Computed values

| Compound | Space group | Case | Theory | Remark | Result | experiment |
|---|---|---|---|---|---|---|
| LaCoMnO6 | P312 | - | DFT-r2SCAN | - | theoretical energy gap 0.16 eV | - |
| KCoO2 | I-42d | - | DFT-r2SCAN | - | net spin moment 0.00 Bohr magnetons per atom | - |
| CrVO3 | P63/mmc, hexagonal | - | r²SCAN+U | - | ΔEf -2.30 eV atom⁻¹ | - |
| iron trifluoride | P-31c, trigonal | - | r²SCAN+U | - | in-plane strain for the best match to the Ni(111) substrate without symmetry breaking 0.2 %; area of the smallest cell lattice-matched to nickel (111) to within 2% 21 Å²; misfit strain for the best simple lattice match to Ni(111) 0.2 % | - |
| L21 Co2MnSi | - | double counting: fixed, kelvin: 600 | PBEsol+DMFT at 600 K with a fixed double counting, paramagnetic | - | paramagnetic DMFT band gap 0.0 eV; largest dynamically screened local magnetic moment along a single axis in the paramagnetic phase (DMFT) 3.3 μB; largest equal-time local moment along one axis in DMFT 3.50 μB | Co2MnSi (full-Heusler, Fm-3m): band gap = 0 eV (metallic, no gap) |
| Sc2Ni6B | Fm-3m, cubic | - | DFT-r2SCAN | - | ΔEf -0.49 eV atom⁻¹ | - |
| HfOs | Pm-3m, cubic | partner: sapphire(0001), face: (1 1 0) | DFT-r2SCAN | - | interfacial work of adhesion to the α-alumina (0001) surface, computed with r2SCAN 1.50 J/m² | - |
| Be2CoS3 | I-4m2, tetragonal | double counting: following, kelvin: 600 | PBEsol+DMFT at 600 K | - | relative DMFT spectral weight of the magnetic ions at the poorer gap edge (taken as 0 for no gap or a gap set by a wide band) 44 % | - |
| ThMnGeO | P4/nmm, tetragonal | - | r²SCAN+rVV10 | - | ΔEf -1.97 eV atom⁻¹ | - |
| strontium iron arsenide | P2/c, monoclinic | - | DFT-r2SCAN | - | ΔEf -0.56 eV atom⁻¹ | - |
| KMnTe2 | I-4m2, tetragonal | - | DFT-r2SCAN | - | maximum local moment m_max 4.15 μB; saturation magnetization 0.35 T; absolute value of the spin polarization at EF 100 %; min(E_non-FM) − EFM 33 meV per magnetic atom | - |
| CaMnSi | P4/nmm | - | DFT-r2SCAN | - | in-plane strain for the best match to the Fe(001) substrate without symmetry breaking 3.4 %; area of the smallest cell lattice-matched to iron (001) to within 2% 140 Å²; epitaxial strain on Fe(001) (best simple symmetry-preserving lattice match) 3.4 %; misfit strain for the best simple lattice match to Fe(001) 3.4 % | - |
| gamma-sodium ferrite | - | - | r²SCAN+U | - | maximum local moment m_max 3.70 μB; saturation magnetization 0.00 T; min(E_non-FM) − EFM -289 meV per magnetic atom | NaFeO2 (R-3m): saturation moment per atom = 1.25 μB (in a saturating field, pulsed-field magnetization to 25 T); NaFeO2 (β, Pna21): ordered moment = 4.2 μB (for Fe, 290 K) |
| MnTi2Cl6 | C2/c, monoclinic | - | r²SCAN+U | - | volume per atom 24.3 Å3/atom | - |
| Co3Si | P63/mmc | - | DFT-r2SCAN | - | ΔEf -0.14 eV atom⁻¹ | - |
| NaMn2GaO4 | I-42m | - | r²SCAN+U | - | density 4.21 g/cm^3; formation energy ΔEcp relative to the most competing phases 26 meV per atom | - |
| MnMo2Cl6 | P42/mmc, tetragonal | - | r²SCAN+U | - | min(E_non-FM) − EFM -56.4 meV per magnetic atom | - |
| BaLa2ZnO5 | I4/mcm, tetragonal | - | DFT-r2SCAN | - | theoretical energy gap 3.60 eV | optical gap = 4.7 eV (roughly, from a Tauc plot for an indirect gap, at an unstated temperature, by diffuse reflectance, on a powder) |
| dicobalt boride | I4/mcm, tetragonal | - | DFT-r2SCAN | - | maximum local moment m_max 1.43 μB; absolute value of the spin polarization at EF 47 %; min(E_non-FM) − EFM 46 meV per magnetic atom | ordered moment = 0.8 μB (tetragonal CuAl2-type, for Co) |
| Ba3Fe2O5F2 | I4/mmm, tetragonal | - | DFT-r2SCAN | - | ΔEf -2.81 eV atom⁻¹ | - |
| B2 zirconium cobalt | Pm-3m, cubic | - | DFT-PBEsol | - | density 8.08 g/cm^3; electronic density of states at the Fermi level N(EF) 1.16 per eV per atom | density = 7.7 g/cm³ |
| Ba2TcO4 | I4/mmm, tetragonal | double counting: following, kelvin: 600 | PBEsol+DMFT at 600 K, paramagnetic | - | paramagnetic DMFT band gap 1.0 eV; largest dynamically screened local magnetic moment along a single axis in the paramagnetic phase (DMFT) 2.6 μB; largest equal-time local moment along one axis in DMFT 2.81 μB | - |
| Mn2BeAl | Fm-3m | - | DFT-r2SCAN | - | volume per atom 12.4 Å3/atom | - |
| wurtzite lithium fluoride | P63mc, hexagonal | - | DFT-r2SCAN | the crystal is unstable | anodic limit vs. Li 6.28 V | - |